DFT results

Calculations on SrNi2Sb2 (P-4m2) with DFT-LDA yield a V/N of 20.1 Å³ per atom.

Calculations on ordered Ga1.5In0.5O3 (Cm) (at 4 GPa) with HSE06@PBE yield a theoretical smallest direct gap of 3.304 eV. Experimentally, Ga1.5In0.5O3 (alloy, monoclinic beta-Ga2O3 type (dominant), C2/m) has a band gap of 4.55 eV (film).

With GGA-PBE, we obtain for In4Ga3AlN8 (Pm) a V/N of 13.7 Å³ per atom.

With GGA-PBE, we obtain for MgCd2Zn2S5 (R3m) (at 2 GPa) a m_e* of 0.18 m0.

Calculations on RuCoAl2 (I4/mmm) with GGA-PBEsol yield a V/N of 12.3 Å³ per atom.

Calculations on SiWO4 (Cmmm) (on the lattice of SiGeO4) with DFT-LDA (remark: doubtful) yield a DOS near E_F (about ±0.2 eV) of 0.305 states/eV per atom.

Calculations on RbScTi2O6 (I-42m) (at 10 GPa) with r²SCAN yield a m_e* of 1.33 m0.

Calculations on GeSc2Se2Te2 (I-4m2) (+2.25% uniaxial strain along [100]) with PET-OMAD-S (machine-learned potential) yield a strain energy of 5.015 meV per atom and a σ (uniaxial, tension positive) of 2.667 GPa.

Calculations on Re3MoS4Se4 (Pm) with optB88-vdW yield a DOS near E_F (about ±0.4 eV) of 0.378 states/eV per atom.

With MACE-MPA-0 (machine-learned potential), we obtain for cubic perovskite BaMoO3 (+2% biaxial strain in the (110) plane) a strain energy of 7.480 meV per atom and a mean in-plane normal stress in the tension-positive convention of 4.181 GPa.

Calculations on a 2D sheet of PbSe (+2.4% biaxial strain in its plane) with HSEsol yield a theoretical smallest direct gap of 1.901 eV.

Calculations on α-rhombohedral B with PET-OMAD-S (machine-learned potential) yield a V/N of 7.2 Å³ per atom. In experiments on it, the volume is 7.32 Å³/atom (diffraction).

With r²SCAN, we obtain for Y3Pd4 (R-3) (+3% uniaxial strain along [0001]) an average strain perpendicular to the loading direction of -1.039 %.

Calculations on SnGeS3Se (P1) (+1.5% biaxial strain in the (001) plane) with DFT-LDA yield a m_e* of 0.26 m0.

With PBE+D3(BJ), we obtain for ordered HfS1.5Se0.5 (P3m1) (on the lattice of Mo2S3Se) a mean NN distance of 2.492 angstrom and a ⟨d_NN⟩ (Hf site, 6-fold coordination) of 2.512 angstrom.

Calculations on HfN (F-43m) with DFT-LDA (remark: doubtful: it includes the strain energy of another functional's geometry) yield a relative energy vs. the P63/mmc polymorph of 372.3 meV per atom.